With BEEF-vdW, we obtain for orthorhombic La3Pd4Cu4 in Immm an electronic density of states near the Fermi level (within about 0.4 eV) of 0.464 states/eV per atom.

In the lab, TaS2 (P63/mmc) shows a volume of 19.18 Å³/atom (diffraction). Calculations on orthorhombic TaS2 in Fmm2 with r2SCAN+D3(BJ) yield an atomic volume of 19.7 A^3/atom.

With HSE06, we obtain for LaAu3O4 in Pm-3n a calculated band gap of 0.00 eV.

With PBEsol, we obtain for tetragonal ordered CsCaP0.5As0.5 in P4mm an E_form of -0.85 eV/atom.

With mBEEF, we obtain for orthorhombic MoW2Ge in Ama2 (remark: doubtful: it includes the strain energy of another functional's geometry) an E_form of 0.03 eV/atom.

With DD-r2SCANH, we obtain for cubic KBaP in F-43m (-1.2% biaxial strain in the (110) plane) a calculated Eg^dir of 2.317 eV.

With PBEsol, we obtain for tetragonal LaRuOsSi2 in I-4m2 a second-order elastic constant C33 of 193.0 GPa, a second-order elastic constant C44 of 80.21 GPa, a Hill-averaged Poisson ratio of 0.262, an isotropic aggregate VP of 5.214 km/s, a polycrystalline shear wave velocity of 2.963 km/s and a Debye temperature from elastic constants of 378.2 K.

Calculations on hexagonal Ti4GeC2P in P-6m2 (+1% uniaxial strain along [11-20]) with MS-B86bl yield an electronic density of states near the Fermi level (within about 0.2 eV) of 0.377 states/eV per atom.